DFT results

Al2Ga2In3P7 [I-4m2], on the lattice of In3Ga2Al2As7 / PET-OMAD-S (machine-learned potential) (remark: without LO-TO splitting) / highest phonon wavenumber at q = 0 (without LO–TO splitting) 391 1/cm
antiperovskite Ca3NBi [Pm-3m], at 2 GPa / B3LYP / calculated electronic band gap 1.6 eV
PbGeSi6 [Amm2] / DFT-PBEsol / Voigt–Reuss–Hill shear modulus 45.02 GPa / Young's modulus (Voigt–Reuss–Hill average) 112.7 GPa / Poisson's ratio (Voigt–Reuss–Hill average) 0.251 / longitudinal wave speed cL in a polycrystal 5.701 km/s / isotropic aggregate VS 3.285 km/s / elastic-constant Debye temperature TD 385.8 K
tetragonal BaO2 [I4/mmm], +0.75% uniaxial strain along [110] / DFT-HSE06 / volume per atom 17 Å³ per atom; vs experiment: unstrained BaO2 (I4/mmm): volume = 16.52 Å³/atom (diffraction)
Na2RbSbO4 [I-42m] / DFT-r2SCAN (remark: without LO-TO splitting) / highest phonon wavenumber at q = 0 (without LO–TO splitting) 719 1/cm
hexagonal Gd2O3 [P-3m1], +3.38% shear strain between [1-100] and [0001] / DFT-r2SCAN / magnetic moment 2.8 Bohr magnetons per atom
Hg3ZnS2Te2 [Pmm2], -1.2% biaxial strain in the (001) plane / DFT-r2SCAN (remark: without LO-TO splitting) / highest phonon wavenumber at q = 0 (without LO–TO splitting) 258 1/cm
VKF2Cl2 [P4/mmm] / DFT-r2SCAN (remark: without LO-TO splitting) / highest phonon wavenumber at q = 0 (without LO–TO splitting) 480 1/cm
TiTeHI [R3m] / DFT (LDA) / K0 42 GPa
ScVO4 [Cmcm] / DFT-r2SCAN (remark: without LO-TO splitting) / highest phonon wavenumber at q = 0 (without LO–TO splitting) 939 1/cm; vs experiment: ScVO4 (I41/a): highest zone-centre phonon = 826.1 cm⁻¹ (powder, Raman)
ordered BeGe0.5Si0.5P2 [I-4] / MACE-MPA-0 (machine-learned potential) / K0 89 GPa
AgNiBa2As2 [P-6m2] / DFT-r2SCAN / formation enthalpy -0.8 eV per atom
ordered Sc0.6Ga0.4N [R-3m] / BEEF-vdW / formation enthalpy -1.1 eV per atom
SnAu [P2/m] / OFR2 / D(E) averaged from about 0.4 eV below to about 0.4 eV above EF 0.404 states/eV per atom
Ba2CuO2F2 [I4/mmm] / DFT-r2SCAN (remark: without LO-TO splitting) / highest phonon wavenumber at q = 0 (without LO–TO splitting) 530 1/cm
Zn2MgO3 [Cmc21] / DFT-r2SCAN / calculated Eg (direct) 1.911 eV; vs experiment: Zn2MgO3 (alloy, P63mc): band gap = 3.99 eV (film, optical transmission)
VRuAgZn [F-43m], on the lattice of VRuRhZn / HSEsol / magnetic moment 0.5 Bohr magnetons per atom
ordered LiMg0.5Hg0.5F3 [R3], +3% uniaxial strain along [0001], other dimensions held / DFT-PBEsol (remark: without LO-TO splitting) / highest phonon wavenumber at q = 0 (without LO–TO splitting) 432 1/cm
Ga3PAsSb [P3m1] / DFT-r2SCAN / lowest zone-centre optic mode frequency (negative when imaginary) 50.34 1/cm / mean κ_lat (T = 300 K) 22.56 W/(m K) / κ_lat ⊥ c at room temperature 24.43 W/(m K) / c-axis lattice thermal conductivity at room temperature 18.81 W/(m K) / average lattice thermal conductivity of the isotopically pure crystal at room temperature 23.09 W/(m K)
SiSe2 [Ibam] / QSGW / calculated Eg (direct) 4.372 eV
Ga2Ag3Ca [Cmmm], -2% biaxial strain in the (001) plane / DFT-HSE06 (remark: doubtful) / strain-induced change in total energy 6.989 meV per atom
TlLaS2 [R-3m] / vdW-DF3-opt1 / lowest zone-centre optic mode frequency (negative when imaginary) 46.49 1/cm
Zr2Pt2GaAs [I-42d], on the lattice of Zr2Pt2GaSb / DFT-HSE06 / calculated Eg (direct) 1.394 eV
ZrZnO3 [R3c] / DFT-HSE06 / calculated electronic band gap 5.5 eV
ordered PbS0.2Se0.4Te0.4 [I4mm] / vdW-DF-C09 / formation enthalpy -0.5 eV per atom
LiTiIrSn [F-43m] / AM05 (remark: without LO-TO splitting) / highest phonon wavenumber at q = 0 (without LO–TO splitting) 415 1/cm
In2MgGeN4 [I-42m] / DFT-r2SCAN / formation enthalpy -0.4 eV per atom
Zn5CdSSe5 [Pm] / DFT (LDA) / volume per atom 22 Å³ per atom
ZnPb2I6 [P-31m] / HSE06+D3 / lowest zone-centre optic mode frequency (negative when imaginary) 10.76 1/cm
Be4AgLiNa2Sb4 [C2/m] / DFT-PBEsol / average distance from Li to its 6 nearest neighbors 2.690 Å / average distance from Ag to its 6 nearest neighbors 2.644 Å
SrPbAlNbO6 [F-43m] / DFT (LDA) / formation enthalpy -3.0 eV per atom
Cu2AuSbS4 [I-42m], +2% uniaxial strain along [001] / DFT-PBEsol (remark: without LO-TO splitting) / highest phonon wavenumber at q = 0 (without LO–TO splitting) 300 1/cm